First-principles data

Measurements on unstrained AlN (2H, P63mc) find a band gap of 6.2 eV (300 K). We ran HSE06@PBE on wurtzite AlN ((0001) in-plane biaxial strain of -1%) and found that its calculated band gap is 5.75 eV. In experiments on RbYS2 (R-3m), the optical gap is 4.04 eV (at room temperature, from photoluminescence excitation spectra, on an Eu-doped single crystal). When rhombohedral RbYS2 (R-3m) is calculated with HSE06@PBE, the calculated band gap is 3.33 eV. Experimentally, GeTe (R3m) at ambient pressure has an optical gap of 0.8 eV (crystalline, approximate absorption edge, probably Burstein-shifted above the true gap). When rhombohedral GeTe (at 1 GPa) is calculated with r2SCAN, the calculated band gap is 0.53 eV. Experiment gives Mg2Ge (Fm-3m) a band gap of 0.54 eV (polycrystal). We ran HSE06@PBE on antifluorite Mg2Ge and found that its calculated band gap is 0.53 eV. When unstrained ZnTe (F-43m) is measured, the band gap is 2.26 eV. When ZnTe (F-43m) (+1.6% biaxial strain in the (001) plane) is calculated with HSE06@PBE, the calculated band gap is 2.07 eV. When HP3-SiS2 (-4.5% biaxial strain in (001), no Poisson relaxation) is calculated with PBE, the calculated band gap is 2.84 eV. In experiments on unstrained SiC (3C, F-43m), the band gap is 2.3 eV (indirect). When 3C-SiC (F-43m) (uniaxial strain ∥ [110]: +2.4%, transverse dimensions constant) is calculated with rSCAN, the calculated band gap is 1.58 eV. In experiments on unstrained NaRhO2 (R-3m), the band gap is 1.8 eV (298 K, UV-vis diffuse reflectance). We ran WC on O3-NaRhO2 (R-3m) (-4.5% biaxial strain in the (0001) plane, other dimensions held) and found that its calculated band gap is 1.43 eV. We ran PBE0@PBE on rhombohedral K4BeP2 (R-3m) and found that its calculated band gap is 2.56 eV. When trigonal AgIn3 (P-3m1) is calculated with PBEsol, the calculated band gap is 0.00 eV. When unstrained BP (adamantine, F-43m) is measured, the band gap is 2.0 eV (300 K). We ran rSCAN on wurtzite BP (P63mc) ((11-20) in-plane biaxial strain of -2.4%) and found that its calculated band gap is 0.72 eV. Experiment gives LaSF (P4/nmm) an optical gap of 2.8 eV (at an unstated temperature). When LaSF (P4/nmm) is calculated with HSE06@PBE, the calculated band gap is 2.49 eV. When unstrained BN (zincblende, F-43m) is measured, the band gap is 6.2 eV (298 K). When cubic BN (F-43m) (-1.2% uniaxial deformation along [110]) is calculated with WC, the calculated band gap is 4.24 eV. In experiments on GaAl2N3 (alloy, P63mc), the band gap is 4.87 eV (film, optical transmittance and reflectance). We ran HSE06@PBE on tetragonal GaAl2N3 (I-4m2) and found that its calculated band gap is 4.53 eV. When rhombohedral AlBNP (R3m) (strained +3% in shear between [1-100] and [0001]) is calculated with PBE0@PBE, the calculated band gap is 1.98 eV. Experimentally, unstrained LiF (Fm-3m) has a band gap of 13.6 eV (direct, at zone centre). We ran GW (G0W0 from PBE) on griceite (LiF) (+1.5% uniaxial deformation along [001]) and found that its calculated band gap is 13.42 eV. When hexagonal CaHg2 (P6/mmm) is calculated with LDA, the calculated band gap is 0.00 eV. We ran HSE06@PBE on antifluorite K2Te (at 4.5 GPa) and found that its calculated band gap is 3.45 eV. As measured, PbSe (cubic, Fm-3m) at ambient pressure has a band gap of 0.27 eV (300 K). When B1 PbSe (at 6 GPa) is calculated with PBEsol, the calculated band gap is 0.00 eV. Measurements on ZrO2 (phase not stated) find a band gap of 5.8 eV. When anatase-type ZrO2 (I41/amd) is calculated with LDA, the calculated band gap is 3.94 eV. We ran PBEsol on cubic Sr2ClF3 (Pn-3m) and found that its calculated band gap is 5.80 eV. We ran vdW-DF2 on tetragonal NbTa3 (P4/mmm) (at the lattice parameters of NbMo3) and found that its calculated band gap is 0.00 eV. When tetragonal Ta3TiC4 (P4/mmm) is calculated with PBE, the calculated band gap is 0.00 eV. We ran HSEsol on trigonal CdBeSeTe (P3m1) and found that its calculated band gap is 1.15 eV.